* cubic TiPbO3 in Pm-3m: PBEsol polycrystalline Poisson's ratio ν (Hill average) 0.277, speed of sound (longitudinal, polycrystalline) 6.335 km/s, shear sound speed (polycrystalline) 3.521 km/s, θ_D from elastic constants 508.0 K; vs measured: TiPbO3 (tetragonal perovskite, P4mm): Poisson's ratio = 0.2; TiPbO3 (P4mm): Debye temperature = 337 K (polycrystal, calorimetric, specific heat)
* GaAlN2 in Pmn21, +1.6% biaxial strain in the (001) plane: GW (G₀W₀@PBE) theoretical band gap 3.90 eV